Simulation summary

Al4Au3SrBaAs (space group P-4m2), superlattice with a 2 + 2 repeat
functional: PET-OMat-S (machine-learned potential)
ΔE_f: -0.61 eV/atom

L10 CoPt (space group P4/mmm)
functional: PBEsol
magnetic moment: 1.09 μB/atom
experiment: net moment = 1.2 μB/atom

PtSi2 (space group Fm-3m)
functional: r2SCAN
ΔE_f: -0.43 eV/atom

Ag2KFrTe2 (space group P-3m1)
functional: HSEsol
mean atomic volume: 34.1 Å^3/atom

CuPdPtCo2Si (space group P-4m2), superlattice with a 2 + 2 repeat
functional: BEEF-vdW
magnetic moment: 0.41 μB/atom

CoPt2W (space group Ama2)
functional: PBEsol+DMFT
calculated band gap: 0.00 eV

gamma-TiAl (space group P4/mmm)
functional: r2SCAN
ΔE_f: -0.45 eV/atom
experiment: formation enthalpy = -72.7 kJ/mol, or -0.377 eV per atom

ZnCo4Fe2Si (space group P4/mmm), superlattice with a 1 + 1 repeat
functional: HISS
calculated band gap: 0.00 eV

Ba4SbBiO (space group I4mm)
functional: MACE-MPA-0 (machine-learned potential)
VRH shear modulus G: 15.72 GPa
VRH Young's modulus: 39.46 GPa
stiffness matrix element C11: 51.54 GPa
stiffness matrix element C12: 19.23 GPa
stiffness matrix element C13: 13.42 GPa
stiffness matrix element C33: 47.47 GPa

NbTaK2O6 (space group R3m), superlattice with a 2 + 2 repeat
functional: r2SCAN
mean atomic volume: 12.9 Å^3/atom

Al2Ti (space group Cmmm)
functional: optB88-vdW
average DOS within approximately ±0.4 eV of the Fermi level: 0.475 states/eV per atom

AuCuNi6 (space group P2/c), superlattice with a 2 + 2 repeat
functional: LDA
remark: doubtful: differences from other cells or methods may come from unequal k-meshes, smearings or other settings
magnetic moment: 0.38 μB/atom

ordered Zr0.5Ti0.5Co2 (space group F-43m)
functional: PBEsol
calculated band gap: 0.00 eV

CaSrGe2O6 (space group P4/mmm), superlattice with a 1 + 1 repeat
functional: rigid-ion Morse (force field)
mean atomic volume: 10.9 Å^3/atom

Co2Ir4FeMn (space group Pmmm), superlattice with a 2 + 2 repeat
functional: r²SCAN+rVV10
remark: not the ground state; doubtful
ΔE_f: -0.07 eV/atom

PbZr3 (space group P6_3/mmc)
functional: PBEsol
average DOS within approximately ±0.4 eV of the Fermi level: 0.991 states/eV per atom